Calculations on TlTaS3 [Pnma] with vdW-DF3-opt2 yield an atomic volume of 22.9 Å3/atom. In the lab, TlTaS3 (Pnma) shows a volume of 22.97 Å³/atom (diffraction). Calculations on In4(P2S6)3 [P21/c] with r²SCANh yield an atomic volume of 23.6 Å3/atom. In experiments on In4(P2S6)3 (P21/c), the volume is 22.39 Å³/atom (diffraction). With B3LYP, we obtain for zinc-blende aluminium arsenide an atomic volume of 23.6 Å3/atom. In the lab, it shows a volume of 22.67 Å³/atom (diffraction). Calculations on CoPt3 [Pm-3m] with rev-vdW-DF2 yield a Co spin moment of 1.97 μ_B and a Pt spin moment of 0.32 μ_B. In experiments on CoPt3 (Pm-3m), the ordered moment is 1.64 μB (for Co, polarized neutron diffraction) and the ordered moment is 0.26 μB (for Pt, polarized neutron diffraction). Calculations on rock-salt calcium monoselenide with rev-vdW-DF2 yield an elastic stiffness c33 of 118 GPa, an elastic stiffness c44 of 27.7 GPa and an elastic stiffness c66 of 27.7 GPa. Calculations on indium monobromide [Cmcm, No. 63] with r2SCAN yield a ΔE_f of -0.77 eV/atom. Measurements on InBr (Cmcm) find a formation enthalpy of -173.8 kJ/mol (298 K). Calculations on BiMg₂VO₆ [Pnma, No. 62] with PBE0 yield an electronic contribution to the dielectric constant of 3.55. Calculations on cotunnite-type PbBr2 [Pnma] with HSE06, corrected for spin-orbit coupling yield a ΔE_f of -0.90 eV/atom. In experiments on it, the formation enthalpy is -278.7 kJ/mol (orthorhombic, 298 K). With HSE06, we obtain for Os [P63/mmc] an atomic volume of 13.8 Å3/atom. Measurements on Os (P63/mmc) find a volume of 13.99 Å³/atom (diffraction). Calculations on wurtzite AlN [P63mc] with r2SCAN yield a frequency of the highest optical mode at Γ with LO–TO splitting of 924 cm^-1. Measurements on it find a zone-centre LO phonon of 890 cm⁻¹ (hexagonal, single crystal, A1, infrared spectroscopy). Calculations on zirconium(III) iodide [Pmmn, No. 59] with r2SCAN yield an energy required to separate the solid into free neutral atoms of 3.50 eV/atom. Calculations on iron(III) oxychloride [Pmmn, No. 59] with HSEsol yield an incompressibility of 26 GPa. In experiments on it, the bulk modulus is 45 GPa (FeOCl type, 6 K, XRD equation of state). Calculations on zinc-blende cadmium(II) selenide with r²SCAN+D3 yield an elastic stiffness c33 of 64.6 GPa, an elastic stiffness c44 of 22.2 GPa and an elastic stiffness c66 of 22.2 GPa. Calculations on magnetite (ferrosoferric oxide) with B3LYP yield a magnetization M of 0.57 μ_B/atom. As measured, it has a saturation moment per atom of 0.586 μB (inverse spinel, low temperature). With r2SCAN, we obtain for cubic vanadium(II) oxide (remark: in its own antiferromagnetic order) a magnetization M of 0.00 μ_B/atom. Calculations on NaCl-type potassium bromide with r²SCAN+D3 yield a computed smallest direct gap of 5.15 eV. In the lab, it shows a band gap of 7.3 eV (300 K).